Crystal, Space group, Case, measured, Functional, Remark, Result
SnS(100)/BP(110), -, -, -, r²SCAN+rVV10, -, work of separation 1.11 J m⁻²; minimum distance across the interface d_min 1.92 Å; interface dipole (ID) -1.57 eV
hexagonal BN(0001)/MgCN2(01-12), -, -, -, r²SCAN+rVV10 with HSE06 band edges, -, VBO (BN − MgCN2) -0.644 eV; CBO (BN − MgCN2) -0.153 eV
Hf on amorphous Al2O3, -, -, -, r²SCAN, a learned potential made the glass; this method failed a lab check: effective work function on HfO₂, WF_eff 3.54 eV
LiTa6C6F2, "P-4m2, no. 115", -, -, r²SCAN, -, elastic shear modulus 124 GPa; modulus of elasticity 312 GPa
SiGe (87.5% Ge)/GaPSb (68.75% Sb) heterojunction on In0.232Ga0.768As(110), -, -, -, HSE06 + spin-orbit coupling, -, VBO (Si0.125Ge0.875 − GaP0.3125Sb0.6875) -0.0269 eV; computed band gap of Si0.125Ge0.875 0.416 eV; computed band gap of GaP0.3125Sb0.6875 0.725 eV
P63/mcm Sc5Si3(10-10) on Pmc21 InGaN2(100) [wurtzite (11-20)], -, -, -, r²SCAN+rVV10, this method failed a lab check: work of separation, work of separation 3.09 J m⁻²
NiB(111)/hexagonal GaN(10-10), -, -, -, r²SCAN+rVV10, this method failed a lab check: work of separation, work of separation 2.39 J m⁻²
Hf3Ta2C4, "P-3m1, no. 164", -, -, r²SCAN, -, elastic shear modulus 187 GPa; modulus of elasticity 451 GPa
Ti2GaN, "P63/mmc, no. 194", -, "bulk modulus 189 GPa (powder, synchrotron XRD in a diamond anvil cell to 50 GPa)", r²SCAN, -, bulk modulus K 168 GPa
Im-3m Nb(110) on Fm-3m CaF2(111), -, -, -, r²SCAN+rVV10, -, minimum distance across the interface d_min 2.29 Å; interface dipole (ID) 1.75 eV
hexagonal BN(0001)/AlN(10-10), -, -, -, r²SCAN+rVV10, -, work of separation 0.521 J m⁻²; minimum distance across the interface d_min 1.64 Å; interface dipole (ID) -0.0889 eV
"NaBr(100)/As2S3(010), coincidence cell 2", -, -, -, r²SCAN+rVV10, -, work of separation 0.224 J m⁻²; minimum distance across the interface d_min 3.06 Å; interface dipole (ID) -0.0107 eV
MoSe2(0001)/BaWO4(001), -, -, -, r²SCAN+rVV10 with HSE06 band edges, -, VBO (MoSe2 − BaWO4) 2.68 eV; CBO (MoSe2 − BaWO4) -2.14 eV
Pt(111)/monolayer WSe2 junction, -, -, -, r²SCAN+rVV10, -, work per unit area to rigidly separate the interface 0.931 J m⁻²; interlayer spacing at the contact 2.63 Å; contact work function 5.86 eV; ΔE_vac on adding the sheet -1.20 eV
Na(100)/NaCl(100), -, -, -, r²SCAN+rVV10, this method failed a lab check: work of separation, work of separation 0.132 J m⁻²
Pd(100)/Nb3Te4(10-10), -, -, -, r²SCAN+rVV10, -, minimum distance across the interface d_min 2.46 Å
Rh(100)/hexagonal GaN(11-20), -, -, -, r²SCAN+rVV10, this method failed a lab check: work of separation, work of separation 2.92 J m⁻²
"Ar(110)/BaSb2O6(10-12), coincidence cell 2", -, -, -, r²SCAN+rVV10, -, work of separation 0.101 J m⁻²; minimum distance across the interface d_min 3.18 Å; interface dipole (ID) -0.0600 eV
"P63/mmc TaS2(0001) on P-6m2 NbN(10-12), fit 3", -, -, -, r²SCAN+rVV10, -, work of separation 2.83 J m⁻²; minimum distance across the interface d_min 2.43 Å; work function of TaS2 minus that of NbN 2.13 eV
Fm-3m CaF2(110) on I-42d CuAlS2(110), -, -, -, r²SCAN+rVV10 with HSE06 band edges, -, VBO (CaF2 − CuAlS2) -4.83 eV; CBO (CaF2 − CuAlS2) 1.53 eV
BaTiO3/KTaO3 heterojunction on Y0.5Bi0.5ScO3(001), -, -, -, a dielectric-dependent hybrid + spin-orbit coupling, -, VBO (BaTiO3 − KTaO3) 0.424 eV; computed band gap of BaTiO3 3.20 eV; computed band gap of KTaO3 3.78 eV
monolayer MoS2 on Ru(0001), -, -, -, r²SCAN+rVV10 with HSE06 band edges, "this method failed a lab check: a barrier's change between two contacts, against spectra", Ec − EF at the interface 0.649 eV; EF − Ev at the interface 1.43 eV
BaF2(111)/InGaZnO4(11-20), -, -, -, r²SCAN+rVV10 with HSE06 band edges, -, VBO (BaF2 − InGaZnO4) -2.98 eV; CBO (BaF2 − InGaZnO4) 2.87 eV
eta-Mn3N2, -, partner: GaN(10-10), -, r²SCAN+rVV10 with HSE06's edges, -, r2SCAN+rVV10 n-type SBH with GaN(10−10) using band edges from HSE06 1.42 eV; hole Schottky barrier in contact with GaN(10−10) from r2SCAN+rVV10 using HSE06 band edges 1.82 eV